DFT results

| Compound | Symmetry | Case | Method | Result | measured |
|---|---|---|---|---|---|
| yttrium platinum arsenide Y2PtAs2 | P6_3mc, hexagonal | compare: mixture | DFT (PBEsol) | PBEsol equilibrium volume 21.35 Å³/atom; formation energy calculated with the PBEsol functional -1.366 eV atom⁻¹ | - |
| yttrium bismuth selenide Y2BiSe | P6_3/mmc, hexagonal | compare: mixture | DFT (PBEsol) | PBEsol equilibrium volume 26.73 Å³/atom; formation energy calculated with the PBEsol functional -1.389 eV atom⁻¹ | - |
| YFe10Ge2 | Immm | compare: mixture | DFT (PBEsol) | PBEsol equilibrium volume 12.47 Å³/atom; formation energy calculated with the PBEsol functional -0.148 eV atom⁻¹; highest PBEsol on-site magnetic moment 2.31 μ_B | - |
| Nb5Si3 | I4/mcm | compare: mixture | DFT (PBEsol) | PBEsol equilibrium volume 15.82 Å³/atom; formation energy calculated with the PBEsol functional -0.734 eV atom⁻¹ | volume = 16.03 Å³/atom (diffraction), formation enthalpy = -486 kJ/mol (298 K) |
| Sr-Ni-Pt compound Sr3NiPt5 | P-3m1, trigonal | compare: mixture | DFT (PBEsol) | PBEsol equilibrium volume 18.87 Å³/atom; formation energy calculated with the PBEsol functional -0.730 eV atom⁻¹ | - |
| Ni-Zn compound NiZn3 | Pm-3m, cubic | compare: mixture | DFT (PBEsol) | PBEsol equilibrium volume 12.42 Å³/atom; formation energy calculated with the PBEsol functional -0.173 eV atom⁻¹ | - |